Computed values

[r2SCAN+D3(BJ)+SOC] L21 HfPd2Sn, (001) in-plane biaxial strain of +1.6%, no out-of-plane cell relaxation: average DOS within approximately ±0.2 eV of the Fermi level = 0.382 states/eV per atom, mean Fermi speed = 5.501 10⁵ m/s, E_strain = 8.910 meV per atom, ⟨σ_∥⟩ (tension positive) = 4.942 GPa
[PBEsol] orthorhombic HfTi2GeO8 (Cmmm): bulk elastic modulus = 225 GPa
[PET-OMat-S (machine-learned potential)] hexagonal intermetallic Ti2Al (P63/mmc) (remark: without LO-TO splitting): highest optical phonon frequency at Γ = 346 cm-1
[HSE06+D3(BJ)] rhombohedral HfTe2 (hafnium telluride) (R-3m): average DOS within approximately ±0.2 eV of the Fermi level = 0.164 states/eV per atom
[HSE06] tetragonal intermetallic Cr2Zn (I4/mmm) (remark: not the ground state; doubtful): ΔH_f = 0.90 eV atom⁻¹
[vdW-DF-C09] trigonal intermetallic Ti2VRh9 (P-3m1) (remark: doubtful: it includes the strain energy of another functional's geometry): ΔH_f = -0.58 eV atom⁻¹
[LDA] orthorhombic Ba2AuO3 (barium gold oxide) (Immm): average DOS within approximately ±0.2 eV of the Fermi level = 0.077 states/eV per atom
[HSE06] SrPbO3 (I4/mcm): calculated E_g = 0.86 eV; vs measured: SrPbO3 (Pnma): band gap = 1.76 eV (optical)
[rVV10] triclinic Cd2HgS2Se (P1): mean atomic volume = 24.3 Å³/atom
[GFN1-xTB (tight binding)] rock-salt TiC (Fm-3m) (remark: without LO-TO splitting): highest optical phonon frequency at Γ = 381 cm-1
[PET-MAD-S 1.6 (machine-learned potential)] tetragonal intermetallic Ba2SrNa (P4mm): lowest zone-centre optic mode frequency (negative when imaginary) = 42.81 cm-1
[PBEsol] Sr2Rh2GeSi (P4mm): single-crystal elastic constant C33 = 23.50 GPa, single-crystal elastic constant C44 = 26.09 GPa, Drude plasma energy ħω_p averaged over directions = 3.512 eV, Drude plasma frequency for light polarized in the basal plane = 3.221 eV, c-axis Drude plasma frequency = 4.032 eV, mean ρ_0 × λ over crystal directions = 19.48 10⁻¹⁶ Ω m²
[r²SCAN] CaCuAl4Ge2 (R-3m), on the lattice of CaAuAl4Ge2: average DOS within approximately ±0.2 eV of the Fermi level = 0.203 states/eV per atom
[r²SCAN] layered hexagonal MgMoN2: single-crystal elastic constant C33 = 557.8 GPa, single-crystal elastic constant C44 = 183.8 GPa, Poisson's ratio (Voigt–Reuss–Hill average) = 0.195, polycrystalline longitudinal sound velocity = 9.184 km/s, polycrystalline shear wave velocity = 5.652 km/s, Debye temperature from elastic constants = 872.1 K
[r²SCAN] monoclinic LiO8 (lithium oxide) (Cm), at 3 gigapascals: lowest zone-centre optic mode frequency (negative when imaginary) = -46.85 cm-1
[PBEsol] MoSi5C6 (P3m1): single-crystal elastic constant C33 = 510.4 GPa, single-crystal elastic constant C44 = 117.1 GPa, Poisson's ratio (Voigt–Reuss–Hill average) = 0.224, polycrystalline longitudinal sound velocity = 10.33 km/s, polycrystalline shear wave velocity = 6.158 km/s, Debye temperature from elastic constants = 920.6 K